Calculated properties

Formula  Symmetry  Case  Functional  Calculated band gap E_g [eV]  experiment
ScHfIrPd  F-43m  (110) surface, 9.2 Å film  HISS+SOC  0.00  -
NbRuN  P4/nmm, #129  -  r²SCAN+SOC  0.00  -
(110)-oriented Ta4Ru5Zn surface  P4/mmm, #123  t_film = 8.9 Å  HSE12  0.00  -
(010)-oriented V2TiMoO8 surface  Immm, #71  t_film = 9.8 Å  DFT (LDA)  0.00  -
Al4SbTe3  I4/mmm, #139  -  v2-sregTM  0.00  -
ZrTi3Se8  R-3m, #166  two-dimensional (2D) nanosheet, 1L nanosheet  r²SCAN+D3(BJ)  0.00  -
La2Pd6Al  P-3m1  (10-10) surface, 19.8 Å film  HSE12s  0.00  -
(11-20)-oriented CsCaInBr6 surface  P312, #149  t_film = 14.4 Å  DFT-HSE06  3.54  -
InGa3Al4N6P2  Cm, #8  -  DFT-HSE06  0.72  -
InAlSe2  P-1  (100) surface, 9.9 Å film  DFT-HSE06  1.69  -
(0001)-oriented Mn3Sn surface  P63/mmc, #194  t_film = 8.5 Å  DFT (LDA)  0.00  -
(100)-oriented KEuPdO3 surface  C2/m, #12  t_film = 18.9 Å  HISS  3.06  -
(11-20)-oriented La4In3 surface  R-3, #148  t_film = 14.6 Å  DFT-HSE06  0.00  -
(010)-oriented LiMgCl2Br surface  P21/m, #11  t_film = 11.3 Å  mBEEF  5.63  -
ThIrAl  P-62m  (10-10) surface, 12.3 Å film  r²SCAN+D3(BJ)  0.00  -
V7Fe6  R-3m  -  PBEsol+DMFT  0.00  -
LiLaRhSi2  F222, #22  -  r²SCAN+SOC  0.00  -
(100)-oriented CoPd3 surface  I4/mmm, #139  t_film = 7.6 Å  DFT (LDA)  0.00  -
α-MgCl2  R-3m, #166  two-dimensional (2D) nanosheet, 2 monolayers  HSE06+D3  7.35  bulk MgCl2 (R-3m): band gap 7.5 eV (estimated from Cl K X-ray emission and absorption spectra)
(11-20)-oriented NaNiO6I surface  P312, #149  t_film = 7.4 Å  HISS  3.44  -
(100)-oriented AgInGeO4 surface  I-4, #82  t_film = 5.4 Å  DFT (LDA)  0.95  -
Ru3PtNi2  Pmma  (100) surface, 3.7 Å film  DFT-HSE06  0.00  -
AuCu2  I41/amd  (001) surface, 11.5 Å film  DFT-HSE06  0.00  -
Y2ScAlO6  P21/c  (010) surface, 8.3 Å film  DFT-HSE06  4.85  -